DFT results

G-phase MnAl12; rMS-RPBEl; atomic volume 16.0 Å³ per atom
Ca2Li5Al2 (space group P4/mmm); DFT-r2SCAN; atomic volume 23.1 Å³ per atom
rubidium lead trichloride (space group R-3), (11-20)-plane biaxial strain: +1.6%; SevenNet-0+D3(BJ) (machine-learned potential); atomic volume 35.0 Å³ per atom
SrAg3 (space group Pnma); DFT (LDA); atomic volume 21.5 Å³ per atom
TaSn3S8 (space group P-3m1); r2SCAN+D3(BJ); atomic volume 22.0 Å³ per atom
SrPdNiGa5 (space group Imm2); DFT-r2SCAN; atomic volume 18.0 Å³ per atom
C4H8N2O4 (space group C2/m); vdW-DF; atomic volume 9.7 Å³ per atom [measured: volume = 9.35 Å³/atom (diffraction)]
FeNi2Ga (space group P4/mmm), at 7.5 GPa; DFT-r2SCAN (remark: doubtful); atomic volume 11.2 Å³ per atom
AlGaNb2O8 (space group Cm); DFT-r2SCAN; atomic volume 12.1 Å³ per atom
PdCu (space group R-3m), pressure: 3 GPa; DFT-r2SCAN; atomic volume 13.2 Å³ per atom [measured: PdCu (Pm-3m) at ambient pressure: volume = 13.34 Å³/atom (diffraction)]
Cs2K2CdAsP (space group R-3m), ordered, space group R-3m, 0% unlike pairs; DFT-HSE06; atomic volume 42.8 Å³ per atom
beta-krypton(II) fluoride, pressure: 8 GPa; HSE06+D3; atomic volume 15.9 Å³ per atom
B2 NiTi (space group Pm-3m), pressure: 8 GPa; WC; atomic volume 12.6 Å³ per atom [measured: NiTi (P21/m) at ambient pressure: volume = 13.73 Å³/atom (diffraction)]
Pb3WO6 (space group Fm-3m), pressure: 3 GPa; DFT-r2SCAN; atomic volume 15.6 Å³ per atom
Au2Pd2SnBi (space group Cmcm); DFT-r2SCAN; atomic volume 20.0 Å³ per atom
Ti4Nb4Mo4CoCu3 (space group P-43m); MACE-MPA-0 (machine-learned potential); atomic volume 15.4 Å³ per atom
Cu4NiAl5 (space group P4/mmm); DFT-r2SCAN; atomic volume 12.6 Å³ per atom
CO2 (space group P42/mnm), at 4 GPa; DFT (LDA); atomic volume 10.4 Å³ per atom [measured: CO2 (Pa-3) at ambient pressure: volume = 14.82 Å³/atom (150 K, diffraction)]
Ta4Pd3Au (space group Pm); DFT-PBEsol; atomic volume 16.5 Å³ per atom
BaAg2SnSe2Te2 (space group Fmm2); DFT-r2SCAN; atomic volume 31.4 Å³ per atom
ZrNiGe4 (space group P4/mmm), (001)-plane biaxial strain: -2%; DFT-r2SCAN; atomic volume 17.3 Å³ per atom
In3GaSe4 (space group P3m1); r2SCAN+D3(BJ); atomic volume 28.3 Å³ per atom
CsErO2 (space group R-3m); MACE-MPA-0 (machine-learned potential); atomic volume 18.5 Å³ per atom
SnPtO4 (space group Cmmm), (100)-plane biaxial strain: +0.75%; SevenNet-l3i5 (machine-learned potential); atomic volume 12.2 Å³ per atom